Computed values

Within rVV10, MgCdSeS (Pmm2) (-2.25% (001) biaxial strain) is found to have a strain energy of 8.802 meV atom⁻¹ and a mean biaxial stress (tension positive) of -3.040 GPa.
RbZnAs (P4/nmm) was studied in r²SCAN0, where its volume equals 25.9 Å^3/atom.
Within MACE-MPA-0 (machine-learned potential), beta-cristobalite SiO₂ (I-42d) (+4.5% (110) biaxial strain) (remark: without LO-TO splitting) is found to have a highest phonon wavenumber at q = 0 (without LO–TO splitting) of 1111 cm⁻¹. Measurements on unstrained SiO2 (rutile (stishovite), P42/mnm) find a highest zone-centre phonon of 967 cm⁻¹ (Raman scattering).
Within DFT (PBEsol), PtNi2Si4 (R-3m) (at 3 GPa) is found to have a volume of 13.3 Å^3/atom.
Cs₂ZnF₅ (P4/mmm) (+1% (001) biaxial strain) was studied in hybrid DFT (HSE06) (remark: without LO-TO splitting), where its highest phonon wavenumber at q = 0 (without LO–TO splitting) equals 464 cm⁻¹.
Ti2Tl (I4/mmm) was studied in rSCAN, where its density of states within about 0.2 eV of the Fermi energy equals 0.776 states/eV per atom and its avg. Fermi velocity vF equals 2.962 10⁵ m/s.
Within DFT (PBEsol), TaRhSn (F-43m) is found to have a B0 of 183 GPa.
Fe₂Ga₂S₅ (P-3m1) was studied in DFT (LDA) (remark: not the ground state; doubtful: it includes the strain energy of another functional's geometry), where its ΔHf equals -0.46 eV/atom.
La₂Br₄ICl (Amm2) was studied in HISS, where its conduction-band effective mass equals 1.11 mₑ.
MgCd₂SeSTe (Cm) was studied in WC, where its calculated smallest valence-to-conduction band gap at the same k-point equals 0.898 eV.
Within DFT (PBEsol), AgSb2 (P-3m1) (on the lattice of CdSb2) is found to have a ρ(300 K) of 25.0 μΩ cm.
InGa₃P₄ (R3m) (cell parameters taken from InGa₃As₄) was studied in hybrid DFT (HSE06), where its calculated E_gap equals 1.23 eV.
NaSrGaF₆ (P312) was studied in DFT (LDA), where its volume equals 13.8 Å^3/atom.
GaAl₃AsP₂Sb (Amm2) was studied in DFT (r2SCAN), where its ΔHf equals -0.49 eV/atom.
Within GFN1-xTB (tight binding), GaAl₄As₅ (I-4m2) is found to have a B0 of 65 GPa.
Au3Pd2 (I4/mmm) was studied in PET-OMAD-S (machine-learned potential), where its volume equals 15.9 Å^3/atom.